MgZn2O3 (I-4m2), +2% biaxial strain in the (001) plane
functional: HSE06 hybrid DFT
theoretical energy band gap: 3.13 eV
expt.: MgZn2O3 (alloy, P63mc): band gap = 3.99 eV (film, optical transmission)

Ti2Cu2C (R-3m)
functional: BLYP
remark: doubtful: it includes the strain energy of another functional's geometry
ΔHf: -0.38 eV/atom

Li2CaPbBr6 (R3)
functional: r2SCAN meta-GGA
lattice parameter a: 7.187 Å
lattice parameter c: 19.43 Å
ρ: 4.246 g/cc
average nearest-neighbor distance ⟨dNN⟩: 2.743 Å
average bond length from Li to its 6 closest atoms: 2.795 Å

Ga2Al2P3Sb (R3m)
functional: r2SCAN meta-GGA
lowest zone-centre optic mode frequency (negative when imaginary): 51.51 1/cm

Pb4Br4ICl3 (Cm)
functional: r2SCAN+rVV10
remark: doubtful: the cell and its end members may not have kept one structure
ΔH_mix relative to PbBrI (P21/m) and PbBrCl (P21/m): 27.06 meV atom⁻¹

Sr2SnPbBr8 (C2/m)
functional: r2SCAN meta-GGA
theoretical energy band gap: 3.00 eV

CaGaAlSe2S2 (P21), +0.8% biaxial strain in the (010) plane
functional: r2SCAN meta-GGA
strain-induced change in total energy: 1.100 meV atom⁻¹
avg. in-plane stress (+ = tension): 0.890 GPa

Sc2SeO (R-3m)
functional: DFT (PBEsol)
DOS within ~0.2 eV of EF: 0.197 states/eV per atom
average band velocity magnitude at EF: 2.713 10⁵ m/s
shear modulus (VRH average): 80.25 GPa
modulus of elasticity (Hill average): 198.3 GPa
elastic stiffness constant C11: 227.3 GPa
elastic stiffness constant C12: 69.93 GPa